Calculated properties

With r²SCAN+U, we obtain for LiMn2O4 (Imma) a volume of 10.1 Å³ per atom. In experiments on LiMn2O4 (Fd-3m), the volume is 10.00 Å³/atom (diffraction). Calculations on lanthanum nickel selenide (La2Ni2Se5) (P4/mmm, No. 123) with r²SCAN+rVV10 yield a volume of 21.3 Å³ per atom. With r²SCAN+U, we obtain for lanthanum titanium oxide (LaTi3O6) (P63/mcm, No. 193) a volume of 13.1 Å³ per atom. With r²SCAN+rVV10, we obtain for magnesium chromium arsenide (Mg5CrAs4) (R3m, No. 160) a volume of 20.3 Å³ per atom. With r²SCAN+rVV10, we obtain for lithium hexafluoroantimonate (R-3, No. 148) a volume of 12.0 Å³ per atom. Calculations on ZnHfN (Pmma) with DFT-r2SCAN yield a volume of 12.4 Å³ per atom. With DFT-r2SCAN, we obtain for FeNi2Ge2As (Pnma, No. 62) a volume of 13.6 Å³ per atom. Calculations on copper platinum chromium sulfide (CuPt3CrS5) (P3m1, No. 156) with r²SCAN+rVV10 yield a volume of 17.4 Å³ per atom. Calculations on LuTaRu4Sn2 intermetallic (P4/mmm, No. 123) with DFT-r2SCAN yield a volume of 16.5 Å³ per atom. Calculations on TlInO4H2 (R-3m, No. 166) with r²SCAN+rVV10 yield a volume of 11.3 Å³ per atom. With r²SCAN+U, we obtain for BaLa2MnO6 (C2/m) a volume of 16.2 Å³ per atom. Calculations on Sr3WP4 (P21/c) with r²SCAN+rVV10 yield a volume of 27.1 Å³ per atom. With r²SCAN+U, we obtain for sodium lithium magnesium oxide (Na2Li4Mg2O5) (P42/mnm, No. 136) a volume of 10.9 Å³ per atom. Calculations on TeO2F2 (P21/c) with r²SCANh yield a volume of 13.0 Å³ per atom. With DFT-r2SCAN, we obtain for In6B (Pmmn) a volume of 23.8 Å³ per atom. With r²SCAN+U, we obtain for iron aluminum vanadium oxide (Fe2AlVO6) (P1, No. 1) a volume of 9.8 Å³ per atom.